- HfZrO4 (P21/c), +1.5% biaxial strain in the (001) plane: PBEsol computed band-gap energy 3.62 eV
- SnReS$_4$, two-dimensional crystal: PBEsol computed band-gap energy 0.00 eV
- Al$_2$Ga$_2$AsN$_3$ (Fmm2, orthorhombic): PBEsol computed band-gap energy 0.55 eV
- SiGe$_5$N$_8$ (R$\bar{3}$m, rhombohedral), [11$\bar{2}$0]–[1$\bar{1}$00] shear strain: +4.5%: PBEsol computed band-gap energy 1.74 eV
- Co2GeSi (P21), +1.5% shear strain between [010] and [001]: WC computed band-gap energy 0.00 eV
- CuTi (P$\bar{6}$m2, hexagonal), (0001) biaxial strain, ε = -1.6%: PBEsol computed band-gap energy 0.00 eV
- WSSe (P$\bar{6}$m2, hexagonal): PBE0@PBE computed band-gap energy 1.95 eV [measured: WSSe (P3m1): optical gap = 1.89 eV (film, 1 layer, 4 K, reflectance contrast and photoluminescence)]
- GeMo3C3Sn (P3m1), at 20 GPa: PBEsol computed band-gap energy 0.00 eV